Calculated properties

DFT (r2SCAN) gives the titanium vanadium nitride TiVN2 (I4_1/amd) (spin-unpolarized) a volume of 9.1 Å³/atom. DFT (r2SCAN) gives Cs2PdH2 (I4/mmm) a volume of 27.0 Å³/atom. DFT (r2SCAN) predicts that the magnesium niobium fluoride MgNbF7 (Imma) has a volume of 16.1 Å³/atom. DFT (PBE) gives neodymium oxyselenide (Nd2O2Se) (P-3m1) a volume of 19.8 Å³/atom. Experimentally, it has a volume of 19.12 Å³/atom (diffraction). r2SCAN+rVV10 gives Cs7Cu2Cl11 (Pmm2) a volume of 30.7 Å³/atom. r2SCAN+U gives Li2CoZrO4 (I-4m2) a volume of 9.8 Å³/atom. r2SCAN+D4 predicts that C6HO6N3Br2 (C2) has a volume of 14.0 Å³/atom. Experiment gives it a volume of 14.61 Å³/atom (296 K, diffraction). DFT (PBE) gives antimony (Sb) (I-43d) a volume of 28.2 Å³/atom. In the lab, Sb (R-3m) shows a volume of 29.99 Å³/atom (78 K, diffraction). r2SCAN+rVV10 gives the palladium aluminum sulfide PdAl2S4 (P4_2/mcm) a volume of 21.0 Å³/atom. DFT (r2SCAN) gives NaLiMg2N2 (P4/nmm) a volume of 12.2 Å³/atom. DFT (r2SCAN) gives Zr3OsC (P4/mmm) a volume of 17.1 Å³/atom. r2SCAN+rVV10 gives Sn5I12 (P312) a volume of 41.1 Å³/atom. r2SCAN+U+rVV10 gives WF3 (C2/m) a volume of 13.5 Å³/atom. DFT (r2SCAN) gives Mn(SeO3)2 (P21/c) a volume of 13.9 Å³/atom. DFT (r2SCAN) predicts that silver trifluoride (AgF3) (C2/c) (spin-unpolarized) has a volume of 14.3 Å³/atom. DFT (r2SCAN) gives Li2IrF6 (P-31m) a volume of 10.4 Å³/atom. DFT (PBE) predicts that the tantalum niobium arsenide TaNbAs (P-3m1) has a volume of 18.0 Å³/atom. DFT (r2SCAN) predicts that Gd11CuSiS15 (P1) has a volume of 21.5 Å³/atom. r2SCAN+U+rVV10 predicts that vanadyl molybdate (VMoO5) (P4/n) has a volume of 12.6 Å³/atom. Experiment gives it a volume of 13.30 Å³/atom (diffraction). DFT (r2SCAN) gives ScB2N3 (Cmc21) a volume of 8.7 Å³/atom. hybrid DFT (HSE06) predicts that Ba3Si2O7 (C2/m) has a volume of 15.9 Å³/atom. DFT (PBE) predicts that Cs2CaTiSe4 (Fddd) has a volume of 41.2 Å³/atom. DFT (r2SCAN) predicts that ScPtGa4 (Cmcm) has a volume of 17.2 Å³/atom. r2SCAN+rVV10 predicts that Sr4OsO6Cl (P-1) has a volume of 17.9 Å³/atom. DFT (r2SCAN) gives intermetallic Li2TlBi (Fm-3m) a volume of 22.9 Å³/atom. DFT (r2SCAN) gives Sr4CuO5 (Cmcm) a volume of 16.1 Å³/atom. hybrid DFT (HSE06) gives K3AsO4 (I-43m) a volume of 18.0 Å³/atom. Experimentally, K3AsO4 (Cccm) has a volume of 15.93 Å³/atom (diffraction). DFT (r2SCAN) predicts that the lanthanum dysprosium oxide La2Dy4O9 (Cm) has a volume of 14.8 Å³/atom. DFT (PBE) predicts that Ca2YH7 (Immm) has a volume of 11.3 Å³/atom. r2SCAN+U gives Mo2Si4O7(PO4)4 (P-1) a volume of 13.8 Å³/atom. Experimentally, Mo2Si4O7(PO4)4 (P-1) has a volume of 13.73 Å³/atom (diffraction). r2SCAN+rVV10 gives LuOI (P4/nmm) a volume of 22.5 Å³/atom. In the lab, it shows a volume of 22.80 Å³/atom (293 K, diffraction). DFT (r2SCAN) predicts that intermetallic ScIrSn (P-62m) has a volume of 18.8 Å³/atom.